DFT results

PBE+D3(BJ) predicts that Zn2AsI [P3m1] has a lattice constant a of 4.174 Å, a lattice constant c of 7.177 Å, a density of 5.101 g/cm³ and a mean distance to the nearest neighbour of 2.486 Å.
GGA-PBEsol gives rhombohedral AsB₅Sb₄ [R3m] a lattice constant a of 3.643 Å, a lattice constant c of 44.60 Å, a density of 5.988 g/cm³ and a mean distance to the nearest neighbour of 2.201 Å.
GGA-PBE predicts that tetragonal PTO [P4mm] has a lattice constant a of 3.837 Å, a lattice constant c of 4.752 Å, a density of 7.193 g/cm³, a mean distance to the nearest neighbour of 1.990 Å and a shortest distance from Pb to another atom of 2.487 Å. Experiment gives it a = 3.9 Å (tetragonal perovskite, ceramic, 300 K, powder XRD) and a density of 7.94 g/cm³.
GGA-PBE predicts that WMo7N8 [P3m1] (-4.5% biaxial strain in the (0001) plane) has a lattice constant a of 5.486 Å, a lattice constant c of 5.848 Å, a density of 10.54 g/cm³, a mean distance to the nearest neighbour of 2.152 Å, a shortest distance from N to its first shell of neighbours of 2.149 Å and a longest distance from N to its first shell of neighbours of 2.159 Å.
r2SCAN+D3(BJ) predicts that beta-BiI [C2/m] (+1.2% biaxial strain in the (100) plane) has a lattice constant a of 14.67 Å, a lattice constant b of 4.430 Å, a lattice constant c of 10.74 Å, a density of 6.730 g/cm³, a mean distance to the nearest neighbour of 3.087 Å and a shortest distance from Bi to its first shell of neighbours of 3.038 Å. As measured, BiI (C2/m) has a = 14.251, b = 4.43, c = 19.976 Å (single crystal, 300 K, single-crystal X-ray diffraction, on the paper's own axes).
GGA-PBEsol gives TbAg2Ga [Fm-3m] a lattice constant a of 6.740 Å, a density of 9.641 g/cm³, a mean distance to the nearest neighbour of 2.918 Å, a shortest distance from Ga to its first shell of neighbours of 2.918 Å and a longest distance from Ga to its first shell of neighbours of 2.918 Å.
GGA-PBE gives monoclinic Bi₂GeSb₂SnTe₈ [P2] a lattice constant a of 7.509 Å, a lattice constant b of 9.187 Å, a lattice constant c of 7.528 Å, a density of 6.353 g/cm³, a mean distance to the nearest neighbour of 2.938 Å and a β of the conventional cell of 109.4 °.
GGA-PBE predicts that IrCo3GeSi3 [R3] (at 5 GPa) has a lattice constant a of 6.394 Å, a lattice constant c of 7.945 Å, a density of 9.313 g/cm³, a mean distance to the nearest neighbour of 2.351 Å, a shortest distance from Si to its first shell of neighbours of 2.338 Å and a longest distance from Si to its first shell of neighbours of 2.939 Å.
PBE+D3(BJ) gives BiSb3Te6 [R3m] (-1% uniaxial strain along [1-100]) a lattice constant a of 4.271 Å, a lattice constant c of 60.18 Å, a density of 6.978 g/cm³, a mean distance to the nearest neighbour of 3.041 Å, a shortest distance from Bi to its first shell of neighbours of 3.052 Å and a longest distance from Bi to its first shell of neighbours of 3.229 Å.
GGA-PBE gives cubic AlFeHoPr₃ [F4̄3m] a lattice constant a of 13.64 Å.
r2SCAN meta-GGA predicts that orthorhombic HfNb₂O₉Pb₃ [Cmmm] has a lattice constant a of 5.787 Å, a lattice constant b of 17.26 Å, a lattice constant c of 4.077 Å, a density of 9.215 g/cm³, a mean distance to the nearest neighbour of 2.194 Å and a shortest distance from Hf to its first shell of neighbours of 2.038 Å.
GGA-PBE predicts that orthorhombic Fe₂In₂Pb₃Rh₂ [Fmmm] has a lattice constant a of 5.632 Å, a lattice constant b of 9.564 Å and a lattice constant c of 27.52 Å.
GGA-PBEsol predicts that monoclinic BiSSbTe₂ [Pm] (+1.5% biaxial strain parallel to (001)) has a lattice constant a of 7.367 Å, a lattice constant b of 4.259 Å, a lattice constant c of 10.18 Å, a density of 6.647 g/cm³, a mean distance to the nearest neighbour of 2.828 Å and a shortest distance from Sb to its first shell of neighbours of 2.575 Å.
GGA-PBEsol predicts that orthorhombic C₃Mo₂N₄Ti₅ [Imm2] (-1.5% biaxial strain parallel to (100)) has a lattice constant a of 3.036 Å, a lattice constant b of 4.188 Å, a lattice constant c of 20.84 Å, a density of 6.558 g/cm³, a mean distance to the nearest neighbour of 2.091 Å and a shortest distance from C to its first shell of neighbours of 2.084 Å.
rVV10 predicts that monoclinic FeTe₄Ti [P2/m] has a lattice constant a of 6.404 Å, a lattice constant b of 3.843 Å, a lattice constant c of 6.442 Å, a density of 6.433 g/cm³, a mean distance to the nearest neighbour of 2.686 Å and a β of the conventional cell of 90.77 °.
DFT-LDA predicts that monoclinic manganese(II) pyrophosphate [P2₁/c] (remark: not the ground state) has a lattice constant a of 4.504 Å, a lattice constant b of 10.11 Å, a lattice constant c of 5.296 Å, a density of 3.937 g/cm³, a mean distance to the nearest neighbour of 1.629 Å and a β of the conventional cell of 97.09 °. In the lab, Mn2P2O7 (C2/m) shows a density of 3.707 g/cm³.
GGA-PBE gives orthorhombic Ba₃MnP₃ [Cmce] a lattice constant a of 19.43 Å, a lattice constant b of 6.711 Å and a lattice constant c of 13.03 Å.
GGA-PBE predicts that trigonal AlInN₂ [P3m1] (uniaxially strained by -1% along [0001]) has a lattice constant a of 3.345 Å, a lattice constant c of 5.445 Å, a density of 5.345 g/cm³, a mean distance to the nearest neighbour of 1.962 Å, a shortest distance from In to its first shell of neighbours of 2.111 Å and a longest distance from In to its first shell of neighbours of 2.193 Å.
GGA-PBE predicts that orthorhombic CdPbTi₂ [Pmmm] (+0.75% biaxial strain parallel to (001)) has a lattice constant a of 3.107 Å, a lattice constant b of 4.268 Å, a lattice constant c of 6.056 Å, a density of 8.587 g/cm³, a mean distance to the nearest neighbour of 2.967 Å and a shortest distance from Pb to its first shell of neighbours of 3.028 Å.
GGA-PBEsol predicts that PdAg2ZnAl4 [Amm2] (+0.8% biaxial strain in the (010) plane) has a lattice constant a of 8.273 Å, a lattice constant b of 2.930 Å, a lattice constant c of 10.40 Å, a density of 6.526 g/cm³, a mean distance to the nearest neighbour of 2.644 Å and a shortest distance from Ag to its first shell of neighbours of 2.788 Å.
GGA-PBEsol predicts that orthorhombic O₈PbSi₂Sn [Imm2] (at 5 GPa) has a lattice constant a of 6.349 Å, a lattice constant b of 6.437 Å, a lattice constant c of 5.997 Å, a density of 6.912 g/cm³ and a mean distance to the nearest neighbour of 1.808 Å.
GGA-PBEsol predicts that hexagonal CaMg₄Y [P6̄m2] has a lattice constant a of 6.094 Å, a lattice constant c of 9.820 Å, a density of 2.378 g/cm³, a mean distance to the nearest neighbour of 3.169 Å, a shortest distance from Y to its first shell of neighbours of 3.529 Å and a longest distance from Y to its first shell of neighbours of 3.739 Å.
GGA-PBEsol predicts that orthorhombic O₁₀Ta₃V [Amm2] has a lattice constant a of 7.000 Å, a lattice constant b of 7.025 Å, a lattice constant c of 9.275 Å, a density of 5.489 g/cm³ and a mean distance to the nearest neighbour of 1.821 Å.
PBE+D3(BJ) gives orthorhombic AlB₃N₄ [Imm2] (at 6 GPa) a lattice constant a of 2.619 Å, a lattice constant b of 11.84 Å, a lattice constant c of 4.683 Å, a density of 2.639 g/cm³, a mean distance to the nearest neighbour of 1.491 Å and a shortest distance from N to its first shell of neighbours of 1.358 Å.
GGA-PBEsol gives orthorhombic magnesium sulfate [Cmcm] (uniaxially strained by +2.4% along [010]) a lattice constant a of 5.148 Å, a lattice constant b of 8.099 Å, a lattice constant c of 6.456 Å, a density of 2.970 g/cm³, a mean distance to the nearest neighbour of 1.571 Å and a shortest distance from O to its first shell of neighbours of 1.461 Å. As measured, MgSO4 (Cmcm) has a = 5.169, b = 7.868, c = 6.467 Å (4 K, diffraction, on the paper's own axes). As measured, unstrained MgSO4 (Cmcm) has a density of 2.93 g/cm³.
GGA-PBE predicts that PtNiSi2 [Pmc21] has a lattice constant a of 3.500 Å, a lattice constant b of 11.71 Å, a lattice constant c of 5.401 Å, a density of 9.298 g/cm³, a mean distance to the nearest neighbour of 2.357 Å and a shortest distance from Ni to its first shell of neighbours of 2.329 Å.
GGA-PBEsol predicts that trigonal Ga₄InN₆Y [P3m1] (-0.5% biaxial strain parallel to (0001)) has a lattice constant a of 3.308 Å, a lattice constant c of 16.40 Å, a density of 6.054 g/cm³, a mean distance to the nearest neighbour of 1.978 Å, a shortest distance from Ga to its first shell of neighbours of 1.923 Å and a longest distance from Ga to its first shell of neighbours of 2.008 Å.
PBE+U gives monoclinic F₁₁FeHf₂Tl [C2/m] a lattice constant a of 9.589 Å, a lattice constant b of 7.301 Å, a lattice constant c of 7.766 Å and a β of the conventional cell of 115.5 °.
PBE+D3(BJ) predicts that hexagonal NbSbTe₄ [P6̄m2] (at 1 GPa) has a lattice constant a of 3.634 Å, a lattice constant c of 14.07 Å, a density of 7.484 g/cm³, a mean distance to the nearest neighbour of 2.911 Å, a shortest distance from Sb to its first shell of neighbours of 3.035 Å and a longest distance from Sb to its first shell of neighbours of 3.035 Å.
PBE+U predicts that tetragonal GdS₆Tl₉ [I4/m] has a lattice constant a of 8.332 Å and a lattice constant c of 13.76 Å.
GGA-PBEsol gives tetragonal MgO₂Zn [P4/mmm] (-0.75% biaxial strain parallel to (001)) a lattice constant a of 2.981 Å, a lattice constant c of 4.267 Å, a density of 5.328 g/cm³, a mean distance to the nearest neighbour of 2.108 Å, a shortest distance from Zn to its first shell of neighbours of 2.108 Å and a longest distance from Zn to its first shell of neighbours of 2.133 Å.
GGA-PBE predicts that Pd3Ni5Si8 [Cm] (+1.5% uniaxial strain along [001]) has a lattice constant a of 10.84 Å, a lattice constant b of 6.691 Å, a lattice constant c of 8.046 Å, a density of 6.487 g/cm³, a mean distance to the nearest neighbour of 2.339 Å and a shortest distance from Si to its first shell of neighbours of 2.260 Å.